Computed values

hybrid DFT (HSE06) gives LiLaC2N4 (No. 11) a V/N of 12.8 Å3/atom.

r²SCAN+D4 gives monoclinic germanium arsenide a V/N of 23.8 Å3/atom.

r²SCAN+U predicts that V4Zn2O9 (No. 2) has a V/N of 10.1 Å3/atom.

DFT (r2SCAN) predicts that FeTc2Si (No. 31) has a V/N of 13.0 Å3/atom.

DFT (r2SCAN) gives Li18Ta17TcO36 (Cm) (no spin) a V/N of 9.5 Å3/atom.

r²SCAN+U gives CoTiO3 (cobalt titanate) (No. 148) a V/N of 10.3 Å3/atom. Experimentally, CoTiO3 (R-3) has a volume of 10.31 Å³/atom (diffraction).

DFT (r2SCAN) predicts that La2Sb3O9H3 (No. 62) has a V/N of 13.8 Å3/atom.

DFT (r2SCAN) predicts that Ba9Sc2Si6O24 (R-3) has a V/N of 15.1 Å3/atom.

r²SCAN+U gives Ga2Mn3O8 (No. 12) a V/N of 10.6 Å3/atom.

DFT (r2SCAN) predicts that RuTa8 (No. 139) has a V/N of 17.4 Å3/atom.

r²SCAN+U gives Ni2CoV3P6O24 (No. 146) a V/N of 11.7 Å3/atom.

r²SCAN+rVV10 predicts that MgCl6 (No. 2) has a V/N of 24.2 Å3/atom.

HSEsol predicts that ordered Tl3Cd0.125Zn0.875Cl5 (No. 119) has a V/N of 27.5 Å3/atom.

DFT (r2SCAN) predicts that Pt12Co4Si16H (No. 6) (spin-unpolarized) has a V/N of 13.8 Å3/atom.

DFT (r2SCAN) gives V2RuGe (F-43m) a V/N of 13.6 Å3/atom.

r²SCAN+D4 gives GeNb3Te6 (No. 62) a V/N of 26.9 Å3/atom.

DFT-PBEsol predicts that AlInZr (No. 141) has a V/N of 19.5 Å3/atom.

DFT (r2SCAN) predicts that In18Ti36ON17 (No. 164) (spin-unpolarized) has a V/N of 14.3 Å3/atom.

r²SCAN+rVV10 predicts that CoSb3 (Im-3) has a V/N of 23.0 Å3/atom. Experimentally, CoSb3 (Im-3) has a volume of 23.05 Å³/atom (diffraction).

DFT (r2SCAN) gives Bi2SiO5 (bismuth metasilicate) (No. 36) a V/N of 14.0 Å3/atom.

DFT (r2SCAN) gives CaPbAl4O8 (P21) a V/N of 13.5 Å3/atom.

r²SCAN+D4 gives LaSe2S (No. 63) a V/N of 24.3 Å3/atom.

r²SCANh predicts that Zn15Si17As16P16 (C2) (no spin) has a V/N of 20.1 Å3/atom.

r²SCAN+rVV10 gives InAsTe3 (No. 160) a V/N of 32.7 Å3/atom.